ordered W0.25Mo0.75S2 in Imm2
functional: DFT-PBEsol
remark: doubtful
electron effective mass: 0.60 m_0

Ni2OSe in P4/mmm, at a pressure of 2.5 GPa
functional: DFT-PBEsol
lattice constant a: 3.244 Å
cell length c: 4.520 Å
mass per unit volume: 7.413 g/cm³
average distance from each atom to its closest neighbor: 2.260 Å
shortest center-to-vertex distance in the Se coordination polyhedron: 2.260 Å
distance from Se to its farthest first-shell neighbor: 2.294 Å

Ga3InS3Se in P3m1, (0001)-plane biaxial strain: +1.6%
functional: HSE06@PBE
calculated minimum direct band gap: 1.536 eV

C7Si in P-43m, (001)-plane biaxial strain: +2.4%
functional: DFT-r2SCAN
elastic strain energy: 18.98 meV/atom
direction-averaged in-plane stress σ_ip (positive for tension): 18.49 GPa

hafnium niobium chromium nitride HfNbCrN3 in P3m1, -1% axial strain in the [0001] direction
functional: DFT-PBEsol
density of states N(E) averaged over approximately E_F ± 0.2 eV: 0.362 states/eV per atom
DOS spin polarization near E_F: -6.71 %
largest local magnetic moment (spin contribution): 1.855 Bohr magnetons
elastic strain energy: 1.053 meV/atom
σ (uniaxial, tension positive): -2.942 GPa

zinc-blende BP in F-43m, -3% uniaxial strain along [110]
functional: PBE+D3(BJ)
volume per atom: 11 Å³ per atom
lab value: unstrained BP (F-43m): volume = 11.77 Å³/atom (diffraction)

cobalt tin nitride CoSnN2 in P3m1
functional: PET-OMat-S (machine-learned potential)
shear modulus (VRH average): 30.84 GPa
Young's modulus (Voigt–Reuss–Hill average): 84.83 GPa
c11: 175.8 GPa
c12: 72.46 GPa
c13: 78.85 GPa
c33: 215.0 GPa

Hf2CO in R-3m
functional: DFT (LDA)
density of states N(E) averaged over approximately E_F ± 0.2 eV: 0.253 states/eV per atom
Fermi velocity averaged over the Fermi surface: 7.656 10⁵ m/s

yttrium scandium gallium nitride YScGaN3 in P3m1
functional: DFT-PBEsol
lattice constant a: 3.233 Å
cell length c: 7.690 Å
mass per unit volume: 5.860 g/cm³
average distance from each atom to its closest neighbor: 2.239 Å
shortest center-to-vertex distance in the Y coordination polyhedron: 2.344 Å
distance from Y to its farthest first-shell neighbor: 2.348 Å

GeO6Ti2 in C2
functional: MACE-MPA-0 (machine-learned potential)
volume per atom: 18 Å³ per atom

Mo2SeTe7W2 in Pm, (001)-plane biaxial strain: +2%
functional: DFT (LDA)
density of states N(E) averaged over approximately E_F ± 0.4 eV: 0.358 states/eV per atom

MnFeNi2 in C2/m
functional: DFT-PBE
remark: not the ground state
density of states N(E) averaged over approximately E_F ± 0.2 eV: 1.510 states/eV per atom
Fermi velocity averaged over the Fermi surface: 2.184 10⁵ m/s
DOS spin polarization near E_F: 6.35 %
largest local magnetic moment (spin contribution): 2.136 Bohr magnetons

B20 CoSi
functional: DFT (LDA)
compression modulus: 257 GPa
lab value: bulk modulus = 207 GPa

LiPdGa2 in Fm-3m
functional: DFT-r2SCAN
volume per atom: 14 Å³ per atom
lab value: volume = 13.87 Å³/atom (diffraction)

InGaAlSb3 in Cm
functional: MACE-MPA-0 (machine-learned potential)
shear modulus (VRH average): 22.25 GPa
Young's modulus (Voigt–Reuss–Hill average): 57.61 GPa
Poisson's ratio from the Hill-averaged bulk and shear moduli: 0.294
empirically estimated Vickers hardness: 3.360 GPa
longitudinal wave speed c_L in a polycrystal: 3.898 km/s
v_t (polycrystal): 2.104 km/s

C3Ge5 in Pmm2
functional: TPSS
density of states N(E) averaged over approximately E_F ± 0.2 eV: 0.107 states/eV per atom